Simulation summary

CdSn2CuO4 [P4mm] was studied in r²SCAN+D3(BJ), where its atomic volume equals 14.5 A^3/atom.
Within PET-OMat-S+D3(BJ) (machine-learned potential), PbCd5Se3S2Te [Cm] is found to have an atomic volume of 29.9 A^3/atom.
Within MACE-MPA-0 (machine-learned potential), B2 MgSc is found to have an atomic volume of 23.2 A^3/atom.
epsilon-Au3In was studied in PET-OMAD-S (machine-learned potential), where its atomic volume equals 17.8 A^3/atom. As measured, it has a volume of 17.98 Å³/atom (diffraction).
TaNbRu2 [P4/mmm] was studied in DFT (PBE), where its atomic volume equals 16.1 A^3/atom.
Within DFT (PBEsol), triclinic TaNb2WO8 [P-1, No. 2] is found to have an atomic volume of 11.5 A^3/atom.
monoclinic CuF2 was studied in PET-MAD-S 1.6 (machine-learned potential), where its atomic volume equals 11.4 A^3/atom. Experimentally, it has a volume of 11.57 Å³/atom (diffraction).
Within PET-MAD-S 1.6 (machine-learned potential), K4TaNb3S12 [R3m] is found to have an atomic volume of 23.6 A^3/atom.
monoclinic ordered KAgSi0.5Ge0.5O3 [C2, No. 5] was studied in DFT (r2SCAN), where its atomic volume equals 14.5 A^3/atom.
trigonal Al6P2NAs3 [P31m, No. 157] was studied in SCAN, where its atomic volume equals 19.3 A^3/atom.
Within rev-vdW-DF2, trigonal CoNiAsI [P3m1, No. 156] is found to have an atomic volume of 20.3 A^3/atom.
Within PET-OMAD-S (machine-learned potential), rhombohedral ordered Mg0.5Cd0.5Te [R3m, No. 160] is found to have an atomic volume of 33.8 A^3/atom.
Within SCAN, tetragonal In10AlGaN12 [I-42m, No. 121] is found to have an atomic volume of 14.7 A^3/atom.
rhombohedral Ga2ScAlO6 [R3, No. 146] was studied in DFT (PBEsol), where its atomic volume equals 9.9 A^3/atom.
Within MACE-MPA-0 (machine-learned potential), rhombohedral InCu3O2 [R-3m, No. 166] is found to have an atomic volume of 16.0 A^3/atom.
monoclinic Pd2Ni3 [C2/m, No. 12] was studied in DFT (PBE), where its atomic volume equals 12.8 A^3/atom.